Calculations on CSi9 [I-4] (+1.5% shear strain between [100] and [001]) with DFT (r2SCAN) yield an energy relative to the unstrained cell of 1.238 meV/atom and a shear stress of 1.499 GPa.
In experiments on ZrAl3 (I4/mmm) at ambient pressure, the volume is 17.26 Å³/atom (diffraction). Calculations on D023 zirconium trialuminide (at 5 GPa) with DFT (LDA) yield a volume of 16.0 Å³ per atom.
Calculations on CdLi3 [Fm-3m, cubic] with PET-OMat-S (machine-learned potential) (remark: without LO-TO splitting) yield a highest zone-center phonon of 346 cm⁻¹.
With DFT-PBE, we obtain for Na2O6OsV [R-3m, rhombohedral] (on the lattice of Na2NbOsO6) a density of states within about 0.2 eV of the Fermi level of 0.370 states/eV per atom.
Measurements on Fe0.5Ni0.5 (alloy, Fm-3m) find a saturation moment per atom of 1.65 μB (magnetisation). Calculations on FeNi [Pm-3m, cubic] with DFT (r2SCAN) yield a magnetic moment of 1.90 μB per atom.
Calculations on Ti2Nb3Mo3 [Pmm2] (-1.2% biaxial strain in the (010) plane) with DFT-PBE yield a volume of 16.6 Å³ per atom.
With BKS (force field), we obtain for SiO2 (silicon dioxide) [C222_1, orthorhombic] (-2% biaxial strain in the (001) plane) an energy relative to the unstrained cell of 2.128 meV/atom and a mean in-plane stress, positive in tension of -1.189 GPa.
Calculations on Hf2N5Nb2V [I4/mmm, tetragonal] with PET-OMat-S (machine-learned potential) yield a bulk modulus of 267 GPa.
Experiment gives Bi2Se3 (R-3m) a band gap of 0.28 eV (tetradymite type). Calculations on rhombohedral bismuth(III) selenide [R-3m, rhombohedral] with DFT (LDA) (remark: doubtful: the gap is so narrow that the bands may be crossed or inverted) yield a calculated band gap of 0.04 eV.
With DFT-PBE, we obtain for beta-silicon nitride [P6_3/m, hexagonal] (-1.5% uniaxial strain along [0001]) a hole mass (harmonic mean over directions) of 1.076 m_e.
Calculations on Ru9Ta2W [P4/mmm, tetragonal] (+0.5% biaxial strain in the (001) plane) with DFT-PBEsol yield a volume of 14.3 Å³ per atom.
With DFT-PBE, we obtain for ordered Sn0.125Si0.875C [R3m, rhombohedral] (+1% biaxial strain in the (0001) plane, other dimensions held) an electron effective mass of 0.43 electron masses.
With revPBE, we obtain for ZrNbCN [P4mm] a density of states within about 0.4 eV of the Fermi level of 0.380 states/eV per atom.
With LAK, we obtain for MnFe2Pt4Pd5 [Pmmm] (remark: doubtful: it includes the strain energy of another functional's geometry) a formation energy of -0.25 eV per atom.
Calculations on Ir4In5Ga3 [P-43m] with DFT-PBEsol yield a formation energy of -0.17 eV per atom.
With SCAN, we obtain for AsCaCdCl [P-6m2, hexagonal] a calculated band gap of 0.25 eV.
With vdW-DF-cx, we obtain for AlBi2FeO6 [R3, rhombohedral] (remark: not the ground state; doubtful: it includes the strain energy of another functional's geometry) a formation energy of -1.88 eV per atom.
Calculations on BaPd2PAs [P4mm] with DFT (r2SCAN) (remark: doubtful: it includes the strain energy of another functional's geometry) yield a formation energy of -0.86 eV per atom.
With DFT (r2SCAN), we obtain for CNNbW [Pmm2, orthorhombic] (-1.5% biaxial strain in the (010) plane) (remark: without LO-TO splitting) a highest zone-center phonon of 685 cm⁻¹.
With DFT (r2SCAN), we obtain for AlAs6Ga5 [Cm, monoclinic] (+1% biaxial strain in the (001) plane) an electron effective mass of 0.07 electron masses.
As measured, AgCl (Fm-3m) has an electronic permittivity of 3.97 (low temperature) and a refractive index of 2.096 (chlorargyrite, at 486 nm). Calculations on NaCl-type silver(I) chloride with PBE+D3(BJ) yield a mean electronic relative permittivity of 5.262, a long-wavelength refractive index (mean over directions) of 2.294 and a birefringence (extraordinary less ordinary index) of 0.000.
With DFT-PBEsol, we obtain for Pb2ZrTiO6 (PZT 50/50) [Pmm2, orthorhombic] (+0.5% biaxial strain in the (100) plane) a lattice constant a of 3.988 Å, a lattice constant b of 7.974 Å, a lattice constant c of 4.285 Å, a density of 7.914 g/cm³, a mean distance to the nearest neighbour of 2.033 Å and a shortest distance from O to its first shell of neighbours of 1.762 Å.
With DFT (LDA), we obtain for NaMgF3 (sodium magnesium fluoride) [Pm-3m, cubic] an electron effective mass of 0.54 electron masses.
With PBEsol+D3(BJ), we obtain for As2Hg3Mg3P [P-6, hexagonal] (remark: doubtful) a density of states within about 0.2 eV of the Fermi level of 0.281 states/eV per atom.